{"compound": "C40 TaGe2 (10-11)/cubic SrO (100) interface", "method": "r²SCAN+rVV10", "remark": "this method failed a lab check: work of separation", "ideal work of separation [J/m^2]": 1.13}
{"compound": "TiRe", "space_group": "Pm-3m", "method": "DFT (r2SCAN)", "mass per unit volume [g cm⁻³]": 13.01, "cohesive energy (E_coh) [eV atom⁻¹]": 6.46, "D(EF) [per eV per atom]": 0.716}
{"compound": "Cd (0001)/monolayer MoSSe (S side down) junction", "method": "r²SCAN+rVV10", "unrelaxed work of adhesion [J/m^2]": 0.500, "interlayer distance [Å]": 3.07, "contact work function [eV]": 3.86, "vacuum level shift on adding the 2D layer [eV]": 0.0496}
{"compound": "P63/mmc MoSe2(0001) on P-4m2 Ga2AsP(001) [zincblende (100)]", "method": "r²SCAN+rVV10 with HSE06 band edges", "valence band lineup (MoSe2 measured from Ga2AsP) [eV]": -0.627, "conduction band lineup (MoSe2 measured from Ga2AsP) [eV]": -0.986}
{"compound": "orthorhombic SrSn (010)/rock-salt KF (100) interface", "method": "r²SCAN+rVV10", "remark": "this method failed a lab check: work of separation", "ideal work of separation [J/m^2]": 0.340}
{"compound": "Zn0.9375Mg0.0625Se/In0.125Al0.875P on GaAs(110)", "method": "HSE06 + SOC", "valence band lineup (Zn0.9375Mg0.0625Se measured from In0.125Al0.875P) [eV]": -0.248, "theoretical energy gap of Zn0.9375Mg0.0625Se [eV]": 2.37, "theoretical energy gap of In0.125Al0.875P [eV]": 2.09}
{"compound": "tetragonal ZrAl3 (001)/zinc-blende BeTe (100) interface", "method": "r²SCAN+rVV10", "remark": "this method failed a lab check: work of separation", "ideal work of separation [J/m^2]": 1.78}
{"compound": "L12 FeNi3", "space_group": "Pm-3m", "measured": "volume 11.14 Å³/atom (diffraction)", "method": "DFT (r2SCAN)", "atomic volume [Å³ per atom]": 10.8}
{"compound": "trigonal MgBr2 (0001)/cubic BAs (110) interface", "method": "r²SCAN+rVV10", "ideal work of separation [J/m^2]": 0.208, "shortest interatomic distance across the interface [Å]": 3.69, "interface dipole barrier [eV]": -0.125}
{"compound": "Nb on top of Si (110)", "method": "DFT (r2SCAN)", "interface energy per unit area [J/m^2]": -0.142}
{"compound": "Fm-3m NaBr(100) on P63/mmc LaSeF(10-10)", "method": "r²SCAN+rVV10", "ideal work of separation [J/m^2]": 0.550, "shortest interatomic distance across the interface [Å]": 2.10, "interface dipole barrier [eV]": 0.236}
{"compound": "perovskite CaSnO3 (100) covered by cubic Co2MnSi (110)", "method": "r²SCAN+rVV10 with HSE06 band edges", "remark": "this method failed a lab check: a barrier's change between two metals on one substrate", "ΦBn [eV]": 0.205, "ΦBp [eV]": 4.00}
{"compound": "cubic LaZn (110)/hexagonal AlN (11-20) interface", "method": "r²SCAN+rVV10", "shortest interatomic distance across the interface [Å]": 2.18, "interface dipole barrier [eV]": -0.787}
{"compound": "ZnGaTiN3", "space_group": "Cc, no. 9", "method": "DFT (r2SCAN)", "atomic volume [Å³ per atom]": 11.8}
{"compound": "rhombohedral Te4O9 (0001) covered by rutile RuO2 (101)", "method": "r²SCAN+rVV10 with HSE06 band edges", "remark": "this method failed a lab check: a barrier's change between two metals on one substrate", "ΦBn [eV]": 0.842, "ΦBp [eV]": 2.78}
{"compound": "PtSTe on PtS2", "method": "HSE06 with r²SCAN's spin-orbit shift", "theoretical energy gap of PtS2 [eV]": 2.62, "theoretical energy gap of PtSTe [eV]": 1.23}
{"compound": "Mg2Ir2B", "space_group": "Immm, no. 71", "method": "DFT (r2SCAN)", "formation energy [eV atom⁻¹]": -0.57}
{"compound": "junction between In0.25Ga0.75As0.25Sb0.75 and In0.4375Al0.5Ga0.0625As0.875Sb0.125, (001) orientation, at the in-plane lattice constant of InP", "method": "HSE06 + SOC", "conduction band lineup (In0.4375Al0.5Ga0.0625As0.875Sb0.125 measured from In0.25Ga0.75As0.25Sb0.75) [eV]": 0.0388, "valence band lineup (In0.25Ga0.75As0.25Sb0.75 measured from In0.4375Al0.5Ga0.0625As0.875Sb0.125) [eV]": 0.803, "theoretical energy gap of In0.25Ga0.75As0.25Sb0.75 [eV]": 0.403, "theoretical energy gap of In0.4375Al0.5Ga0.0625As0.875Sb0.125 [eV]": 1.25}
{"compound": "junction between In0.25Ga0.75As0.25Sb0.75 and AlSb, (001) orientation, at the in-plane lattice constant of GaSb", "method": "HSE06 + SOC", "conduction band lineup (AlSb measured from In0.25Ga0.75As0.25Sb0.75) [eV]": 0.788, "valence band lineup (In0.25Ga0.75As0.25Sb0.75 measured from AlSb) [eV]": 0.367, "theoretical energy gap of In0.25Ga0.75As0.25Sb0.75 [eV]": 0.301, "theoretical energy gap of AlSb [eV]": 1.46}
{"compound": "rock-salt KF (100)/γ-Bi2MoO6 (100) interface", "method": "r²SCAN+rVV10", "ideal work of separation [J/m^2]": 0.630, "shortest interatomic distance across the interface [Å]": 2.26, "interface dipole barrier [eV]": -2.02}
{"compound": "cubic RbCl (100)/tetragonal Zr3GeO8 (001) interface", "method": "r²SCAN+rVV10", "ideal work of separation [J/m^2]": 0.334, "shortest interatomic distance across the interface [Å]": 2.74, "interface dipole barrier [eV]": -1.49}
{"compound": "hexagonal InGaO3 (11-20) covered by cubic ScSb (100)", "method": "r²SCAN+rVV10 with HSE06 band edges", "remark": "this method failed a lab check: a barrier's change between two metals on one substrate", "ΦBn [eV]": -0.202, "ΦBp [eV]": 3.50}
{"compound": "TaSi2 on top of InGaP2 (110)", "method": "DFT (r2SCAN)", "interface energy per unit area [J/m^2]": 1.46}
{"compound": "tetragonal Ti5Si4 (100)/zinc-blende AlSb (110) interface", "method": "r²SCAN+rVV10", "shortest interatomic distance across the interface [Å]": 2.50, "interface dipole barrier [eV]": -0.852}